DFT results

With DFT (PBEsol), we obtain for Na3P (P6/mmm) a calculated band gap of 0.21 eV.
With r2SCAN meta-GGA, we obtain for Bi12SnO20 (I23) (uniaxial strain ε = -1.2% along [111]) an energy relative to the unstrained cell of 0.518 meV/atom and a uniaxial stress, positive in tension of -0.843 GPa.
Calculations on 27R-SiC (R3m) (uniaxial strain ε = -3% along [1-100]) with r²SCAN0 yield a calculated band gap of 3.52 eV. Experimentally, unstrained SiC (4H, P63mc) has a band gap of 3.26 eV (below 5 K).
Calculations on B3PSb2 (P3m1) with DFT (PBEsol) yield a volume of 15.7 Å³ per atom.
With MACE-MPA-0 (machine-learned potential), we obtain for Ni2Fe3 (Immm) an energy of formation of 0.01 eV per atom.
With DFT (PBEsol), we obtain for GdCo3Pt2 (P6/mmm) a density of 13.11 g/cm³, a mean distance to the nearest neighbour of 2.587 Å and a mean distance from Co to its 8 nearest neighbours of 2.532 Å.
Calculations on alpha-Sn with PBEsol+D3(BJ) yield a density of states within about 0.4 eV of the Fermi level of 0.093 states/eV per atom.
Calculations on GaAlS2Se (Cm) (-0.5% biaxial strain in the (100) plane) with PET-OMAD-S (machine-learned potential) yield a lowest optical phonon at the zone centre (negative if imaginary) of 74.88 cm⁻¹.
Calculations on Al6MoWCo4 (I4/mmm) with HSE06 hybrid DFT yield a density of states within about 0.4 eV of the Fermi level of 0.272 states/eV per atom, a spin polarisation near the Fermi level of 0.97 % and a largest spin moment on one atom of 1.036 μB.
With r²SCAN+SOC, we obtain for PbCd4Se5 (I-4) an energy of formation of -0.66 eV per atom.
Calculations on layered LiCoO2 (R-3m) (+3.6% uniaxial strain along [1-100]) with SCAN0 yield a calculated smallest direct gap of 5.853 eV.
With r2SCAN meta-GGA, we obtain for TiV2CN2 (I4mm) a resistivity times mean free path, ρλ (along c) of 47.61 10⁻¹⁶ Ω m².
Calculations on La2YRh3C6 (C2) with SG4 yield a density of states within about 0.4 eV of the Fermi level of 0.216 states/eV per atom.
With PBEsol+SOC, we obtain for TaCo3S4 (P-43m) (remark: not the ground state) a net moment of 0.75 μB per atom.
Calculations on L12 Pt3Sn (Pm-3m) with HSE06 hybrid DFT yield an energy of formation of -0.55 eV per atom. Experimentally, it has a formation enthalpy of -200.8 kJ/mol (298 K, direct calorimetry).
With HSE06 hybrid DFT, we obtain for LaEu3Fe4C4 (I4mm) (remark: doubtful: the cell isn't fully relaxed) a calculated band gap of 0.00 eV.
With DFT (PBEsol), we obtain for LiYSn2 (I4/mmm) an energy of formation of -0.57 eV per atom.
Calculations on zinc-blende SnC (F-43m) with DFT (PBEsol) yield a bulk modulus of 135 GPa.
With r2SCAN meta-GGA, we obtain for Mg2Ge (P4/nmm) a density of 3.320 g/cm³, a mean distance to the nearest neighbour of 2.697 Å, a lattice constant a of 4.188 Å, a lattice constant c of 6.914 Å and a shortest distance from Mg to another atom of 2.674 Å. In the lab, Mg2Ge (Fm-3m) shows a density of 3.086 g/cm³.
Calculations on CdGa4As4Te (R3m) with r2SCAN meta-GGA (remark: without LO-TO splitting) yield a top optical phonon of 264 cm⁻¹.
With r2SCAN meta-GGA, we obtain for Zr3TaV4Ge4 (I4mm) (remark: without LO-TO splitting) a top optical phonon of 321 cm⁻¹.
With r2SCAN meta-GGA, we obtain for BeZnTe2 (I-42d) (remark: without LO-TO splitting) a top optical phonon of 463 cm⁻¹.
With PBEsol+SOC, we obtain for CuSeO3 (P-1) (6 GPa) (remark: not the ground state) a largest spin moment on one atom of 0.575 μB and a largest orbital moment on one atom, in size of 0.058 μB. Experimentally, CuSeO3 (P21/c) has an ordered moment of 0.73 μB (for Cu, the larger of two copper sites' moments, at 1.5 K, by neutron diffraction, on a powder and a single crystal).
With r²SCAN+D4, we obtain for Ga4Al2P3As3 (P-4m2) a mean electron mass of 0.31 electron masses.